{"compound": "CaNbO3", "space_group": "P-1", "method": "r2SCAN", "theoretical electronic band gap [eV]": 1.0}
{"compound": "K2P4S11", "space_group": "P1", "method": "HSE06", "theoretical electronic band gap [eV]": 3.1}
{"compound": "B8Se12S3I6", "space_group": "P21/m", "method": "HSE06", "theoretical electronic band gap [eV]": 2.1}
{"compound": "sodium oxide (Na2O)", "space_group": "Fm-3m", "method": "an optimally tuned hybrid", "theoretical electronic band gap [eV]": 4.9}
{"compound": "Na2Sr(SO4)2", "space_group": "R-3m", "method": "r2SCAN", "theoretical electronic band gap [eV]": 6.3}
{"compound": "Fe3CrO6", "space_group": "R3", "method": "r2SCAN+U", "theoretical electronic band gap [eV]": 1.9}
{"compound": "potassium sodium copper phosphide (K2NaCu3P2)", "space_group": "R3m", "method": "DD-r2SCANH with spin-orbit coupling", "theoretical electronic band gap [eV]": 1.8}
{"compound": "platinum zirconium silicide (Pt2ZrSi)", "space_group": "Cmcm", "method": "r2SCAN", "theoretical electronic band gap [eV]": 0.0}
{"compound": "sodium titanium bismuth oxide (Na2Ti2Bi2O)", "space_group": "I4/mmm", "method": "r2SCAN", "theoretical electronic band gap [eV]": 0.0}
{"compound": "PbSn2BrF5", "space_group": "Cm", "method": "HSE06", "theoretical electronic band gap [eV]": 3.8}
{"compound": "HSi2O3Br", "space_group": "P1", "method": "HSE06", "theoretical electronic band gap [eV]": 7.2}
{"compound": "rubidium platinum telluride (Rb2Pt3Te4)", "space_group": "Fmmm", "method": "HSE06", "theoretical electronic band gap [eV]": 1.4}
{"compound": "potassium copper iron oxide (KCuFe2O4)", "space_group": "C2/m", "method": "r2SCAN", "theoretical electronic band gap [eV]": 1.8}
{"compound": "ordered In0.2Al0.8As", "space_group": "I-4", "method": "HSE06", "theoretical electronic band gap [eV]": 2.1}
{"compound": "cadmium gallium aluminum telluride (CdGaAlTe4)", "space_group": "C2221", "method": "HSE06", "theoretical electronic band gap [eV]": 1.5}
{"compound": "lithium erbium sulfide (LiErS2)", "space_group": "R-3m", "method": "rev-vdW-DF2", "remark": "4f levels left out", "theoretical electronic band gap [eV]": 1.9}
{"compound": "Ag2PbSiSe4", "space_group": "I222", "method": "HSE06", "theoretical electronic band gap [eV]": 0.8}
{"compound": "rubidium barium magnesium bromide (Rb2BaMgBr6)", "space_group": "Fm-3m", "method": "HSE06", "theoretical electronic band gap [eV]": 5.0}
{"compound": "BaCuSF", "space_group": "Cmcm", "method": "r2SCANh", "theoretical electronic band gap [eV]": 2.1, "lab value": "BaCuSF (P4/nmm): optical gap 3.2 eV (at about 300 K)"}
{"compound": "lithium iron molybdenum oxide (Li2Fe2MoO5)", "space_group": "P-1", "method": "r2SCAN+U", "theoretical electronic band gap [eV]": 1.0}
{"compound": "Li3U2N5", "space_group": "Cmmm", "method": "PBE", "theoretical electronic band gap [eV]": 0.8}
{"compound": "cobalt vanadium telluride (CoV4Te4)", "space_group": "I4/m", "method": "PBEsol", "theoretical electronic band gap [eV]": 0.0}
{"compound": "KBF2(OH)2", "space_group": "Cc", "method": "an optimally tuned hybrid", "theoretical electronic band gap [eV]": 11.0}
{"compound": "Ag2HfS3", "space_group": "C2/c", "method": "HSE06", "theoretical electronic band gap [eV]": 1.2}
{"compound": "K3O(NO2)", "space_group": "Pmm2", "method": "r2SCAN+rVV10", "theoretical electronic band gap [eV]": 0.2}
{"compound": "TlLa2CuSe4", "space_group": "Cmcm", "method": "r2SCAN", "theoretical electronic band gap [eV]": 1.2}
{"compound": "lanthanum osmium iodide (La6OsI10)", "space_group": "P-1", "method": "r2SCAN+rVV10", "theoretical electronic band gap [eV]": 0.3}
{"compound": "LuOCl", "space_group": "Amm2", "method": "DD-r2SCANH with spin-orbit coupling", "theoretical electronic band gap [eV]": 7.3}
{"compound": "potassium gold chloride (KAuCl4)", "space_group": "I4/mcm", "method": "PBE", "theoretical electronic band gap [eV]": 1.6}
{"compound": "mercury gold fluoride (HgAuF4)", "space_group": "P-1", "method": "HSE06", "theoretical electronic band gap [eV]": 2.8}
{"compound": "wadsleyite (Mg2SiO4)", "space_group": "Imma", "method": "GW (G0W0 from r2SCAN)", "theoretical electronic band gap [eV]": 8.4, "lab value": "Mg2SiO4 (forsterite, Pnma): band gap 8.4 eV (single crystal)"}
{"compound": "tetragonal SrTiO3", "method": "r2SCANh", "theoretical electronic band gap [eV]": 3.2, "lab value": "band gap 3.25 eV (perovskite, single crystal, 8 K, time-gated photoluminescence)"}